DFT results

| crystal | space group | case | functional | result | experiment |
|---|---|---|---|---|---|
| BaNiC2 | P4/nmm | - | DFT-r2SCAN | crystal density 4.35 g cm⁻³; cohesive energy (E_coh) 5.61 eV per atom | - |
| Rb3NaPbO4 | P-1 | - | DFT-r2SCAN | atomic volume 21.0 Å³ per atom | - |
| Ce3B2N4 | Immm | - | DFT-r2SCAN | crystal density 7.10 g cm⁻³; total DOS at the Fermi energy 0.63 per eV per atom | density = 6.86 g/cm³ (orthorhombic, single crystal, calculated from X-ray cell) |
| antiperovskite FeCo3N | - | - | DFT-r2SCAN | max. atomic moment 3.29 Bohr magnetons; Js 1.81 T; Fermi-level spin polarization magnitude 80 % | - |
| Mg3IrO6 | R3 | - | DFT-r2SCAN | crystal density 5.74 g cm⁻³; energy relative to competing phases 24 meV/atom; cohesive energy (E_coh) 5.00 eV per atom | - |
| TiBr3 (titanium tribromide) | R-3c | - | r2SCAN+rVV10 | formation enthalpy -1.36 eV per atom | TiBr3 (phase not stated): formation enthalpy = -548.5 kJ/mol (298 K) |
| Sc2MgAu4Al2 | Amm2 | non-spin-polarized | DFT-r2SCAN | formation enthalpy -0.70 eV per atom | - |
| CaCo2MnO6 | P63/m | - | DFT-r2SCAN | crystal density 4.54 g cm⁻³; energy relative to competing phases -27 meV/atom; cohesive energy (E_coh) 5.19 eV per atom | - |
| InMoF6 | Imma | - | DFT-r2SCAN | magnetization M 0.00 μB/atom | - |
| La4O4Se3 | C2/m | - | r2SCAN+rVV10 | magnetization M 0.00 μB/atom | - |
| La5CSb3 | P63/mcm | - | DFT-r2SCAN | atomic volume 29.7 Å³ per atom | - |
| Ce3Ni2B2N3 | I4/mmm | non-spin-polarized | DFT-r2SCAN | formation enthalpy -1.22 eV per atom | - |
| RbCr2Cl5 | Cmmm | - | r2SCAN+U+rVV10 | atomic volume 25.5 Å³ per atom | - |
| NaGd3N2F4 | P-3m1 | - | DFT-PBE | crystal density 6.79 g cm⁻³; energy relative to competing phases 158 meV/atom; cohesive energy (E_coh) 5.38 eV per atom | - |
| HgIBr | Cm | - | DFT-HSE06 | calculated Eg 2.98 eV | HgIBr (alloy, Cmc21): band gap = 2.7 eV (approximate absorption edge from UV-vis diffuse reflectance) |
| Nb(BO3)(TeO3) | P3 | - | DFT-HSE06 | formation enthalpy -2.06 eV per atom | - |